First-principles data

According to DFT-PBE, hcp Li (ε_[0001] = +3%, uniaxial) has a density of states within about 0.2 eV of the Fermi level of 0.482 states/eV per atom, a mean Fermi velocity of 7.923 10⁵ m/s, a Drude plasma energy (mean over directions) of 6.555 eV, a Drude plasma energy (in the basal plane) of 6.652 eV, a Drude plasma energy (along c) of 6.358 eV and a resistivity times mean free path, ρλ (mean over directions) of 9.747 10⁻¹⁶ Ω m². As measured, unstrained Li (Im-3m) has a plasma energy of 6.4 eV (by fitting optical data) and a plasma energy of 6.4 eV (Drude fit to optical data).
At the DFT-PBEsol level, Rb2NaInF6 (Fm-3m) shows a bulk modulus of 42 GPa.
At the GFN1-xTB (tight binding) level, BN (F-43m) (-3% biaxial strain in the (001) plane) shows a volume of 5.6 Å³/atom. As measured, unstrained BN (F-43m) has a volume of 5.91 Å³/atom (diffraction).
According to DFT (LDA), TiSi3C4 (P-4m2) ((001) plane strained biaxially by -2%) has a hole mass (harmonic mean over directions) of 0.630 m_e.